DFT results

At the DFT (PBE) level, VMnP2S6 (C2) (remark: doubtful: it includes the strain energy of another functional's geometry) shows a ΔEf of -0.54 eV atom⁻¹.
According to r2SCAN meta-GGA, NbTi4N5 (R-3m) has a ΔEf of -1.79 eV atom⁻¹.
According to DFT-LDA, ordered Mg0.5Zn0.5Se0.75Te0.25 (P3m1) (remark: doubtful: it includes the strain energy of another functional's geometry) has a ΔEf of -0.75 eV atom⁻¹.
At the vdW-DF-cx level, ordered Na0.5Li0.5TaO3 (R32) (remark: doubtful: it includes the strain energy of another functional's geometry) shows a ΔEf of -2.79 eV atom⁻¹.
According to DFT (PBEsol), ZnSnPSb (Pmm2) has a ΔEf of -0.04 eV atom⁻¹.
According to PET-OMat-S (machine-learned potential), SnSi5C6 (P31m) has a ΔEf of -0.06 eV atom⁻¹.
According to PET-OMat-S (machine-learned potential), CaZrTe3 (P63/mmc) has a ΔEf of -0.85 eV atom⁻¹.
According to PBE+rVV10L, GeSiCSn (R3m) (remark: doubtful: it includes the strain energy of another functional's geometry) has a ΔEf of 0.20 eV atom⁻¹.
At the DFT (PBE) level, BaCoGe (P213) shows a ΔEf of -0.27 eV atom⁻¹.
At the DFT-LDA level, ZrSi4CGe4 (R3m) shows a ΔEf of 0.26 eV atom⁻¹.
At the r2SCAN meta-GGA level, ordered RuGe0.25Si0.75 (R3) shows a ΔEf of -0.55 eV atom⁻¹.
According to DFT (PBE), GdScO3 (P3m1) has a ΔEf of -3.40 eV atom⁻¹.
According to MS2, LaFeO3 (Pm-3m) (remark: doubtful: it includes the strain energy of another functional's geometry) has a ΔEf of -2.62 eV atom⁻¹. In experiments on LaFeO3 (Pnma), the formation enthalpy is -1374 kJ/mol (298 K).
According to DFT (PBEsol), Ti4CN3 (R-3m) has a ΔEf of -1.71 eV atom⁻¹.
At the r2SCAN meta-GGA level, YGa3Te4 (I422) shows a ΔEf of -0.50 eV atom⁻¹.
According to DFT (PBEsol), Pt3NiSi4 (Pm) (remark: doubtful: it includes the strain energy of another functional's geometry) has a ΔEf of -0.67 eV atom⁻¹.
According to DFT-LDA, ReSSe (R3m) (remark: doubtful: it includes the strain energy of another functional's geometry) has a ΔEf of -0.30 eV atom⁻¹.
According to PET-OMat-S (machine-learned potential), In2BAlN4 (Pm) has a ΔEf of -0.22 eV atom⁻¹.
At the DFT (PBE) level, trirutile NiTa2O6 shows a ΔEf of -2.38 eV atom⁻¹.
At the MACE-MPA-0 (machine-learned potential) level, ordered Hf0.5Zr0.5 (P-6m2) shows a ΔEf of 0.00 eV atom⁻¹.
At the MACE-MPA-0 (machine-learned potential) level, MgTiO3 (I4/mcm) shows a ΔEf of -2.85 eV atom⁻¹. In experiments on MgTiO3 (R-3), the formation enthalpy is -1570 kJ/mol (298 K, Kubaschewski's thermochemical tables).
At the PET-MAD-S 1.6 (machine-learned potential) level, ordered InP0.5Sb0.5 (R3m) shows a ΔEf of -0.25 eV atom⁻¹.
According to PET-OMat-S (machine-learned potential), ordered GeCdSe0.5Te1.5 (Pmmm) has a ΔEf of -0.20 eV atom⁻¹.
At the DFT (PBEsol) level, ordered MgS0.8Se0.2 (Imm2) shows a ΔEf of -1.37 eV atom⁻¹.